DFT results

| Crystal | Space group | lab value | Functional | Result |
|---|---|---|---|---|
| cubic AuNi₄Zr | #216 | - | DFT-r2SCAN | D_calc 11.17 g/cc; average distance from each atom to its closest neighbor 2.527 Å; unit-cell parameter a 6.775 Å; average nearest-neighbor distance at the 16-coordinate Zr site 2.841 Å |
| Ti4CoP | I422 | - | DFT-r2SCAN | D_calc 5.362 g/cc; average distance from each atom to its closest neighbor 2.525 Å; unit-cell parameter a 5.913 Å; lattice parameter c 4.984 Å; average nearest-neighbor distance at the 15-coordinate Ti site 2.919 Å |
| tetragonal AlAuBa₂O₄ | #123 | - | DFT-r2SCAN | D_calc 7.502 g/cc; average distance from each atom to its closest neighbor 2.165 Å; unit-cell parameter a 3.914 Å; lattice parameter c 8.130 Å; average nearest-neighbor distance at the 6-coordinate Al site 1.987 Å |
| rhombohedral GaHf₂C | #160 | - | DFT-r2SCAN | D_calc 11.20 g/cc; average distance from each atom to its closest neighbor 2.428 Å; unit-cell parameter a 3.265 Å; lattice parameter c 21.13 Å; shortest distance between gallium and a neighbouring atom 2.949 Å |
| Cu4Al3GaGe4 | I4mm | - | DFT-r2SCAN | D_calc 6.177 g/cc; average distance from each atom to its closest neighbor 2.528 Å; unit-cell parameter a 5.718 Å; lattice parameter c 11.44 Å; average nearest-neighbor distance at the 12-coordinate Cu site 2.673 Å |
| tetragonal AgAu₂W | #123 | - | DFT-r2SCAN | D_calc 16.97 g/cc; average distance from each atom to its closest neighbor 2.835 Å; unit-cell parameter a 2.835 Å; lattice parameter c 8.350 Å; average nearest-neighbor distance at the 12-coordinate Au site 2.875 Å |
| SrY2Ag2Au | I4mm | - | DFT-r2SCAN | D_calc 7.480 g/cc; average distance from each atom to its closest neighbor 3.108 Å; unit-cell parameter a 5.190 Å; lattice parameter c 22.35 Å; mean bond length at the Sr site for 14-fold coordination 3.539 Å |
| AgAl | P213 | - | DFT-r2SCAN | D_calc 6.746 g/cc; average distance from each atom to its closest neighbor 2.647 Å; unit-cell parameter a 5.102 Å; average nearest-neighbor distance at the 13-coordinate Ag site 2.924 Å |
| hexagonal SnHgS₂ | #186 | - | r2SCAN+rVV10 | D_calc 6.117 g/cc; average distance from each atom to its closest neighbor 2.594 Å; unit-cell parameter a 3.988 Å; lattice parameter c 15.11 Å; average nearest-neighbor distance at the 4-coordinate Hg site 2.555 Å |
| PtGe2 | Pnnm | a = 5.779, b = 6.197, c = 2.914 Å (diffraction, on the paper's own axes) | DFT-r2SCAN | D_calc 10.64 g/cc; average distance from each atom to its closest neighbor 2.506 Å; unit-cell parameter a 5.764 Å; length of lattice vector b 6.230 Å; lattice parameter c 2.958 Å; average nearest-neighbor distance at the 6-coordinate Ge site 2.671 Å |
| Cd2Mg4S3Se3 | P3m1 | - | DFT-r2SCAN | D_calc 3.585 g/cc; average distance from each atom to its closest neighbor 2.515 Å; unit-cell parameter a 4.150 Å; lattice parameter c 20.35 Å; average nearest-neighbor distance at the 4-coordinate Mg site 2.520 Å |
| trigonal Ga₂Pd₂LuBa | #164 | - | DFT-r2SCAN | D_calc 8.023 g/cc; average distance from each atom to its closest neighbor 2.822 Å; unit-cell parameter a 4.505 Å; lattice parameter c 7.827 Å; average nearest-neighbor distance at the 12-coordinate Lu site 2.976 Å |